DFT results

GW (G0W0 from LDA) gives Al2InSb3 (space group P3m1) a calculated direct band gap of 0.787 eV.
DFT-PBEsol predicts that Ta2O5 (space group Pbam) has a calculated direct band gap of 2.938 eV. Measurements on Ta2O5 (Amm2) find a band gap of 4.0 eV (powder, diffuse reflectance).
DFT (LDA) predicts that ScGaLa2O6 (space group P4/mmm) (P = 20 GPa) has a calculated direct band gap of 2.807 eV.
DFT-PBEsol gives ZrRb4Se4 (space group P-43m) (under biaxial strain of +1% in the (110) plane) a calculated direct band gap of 2.596 eV.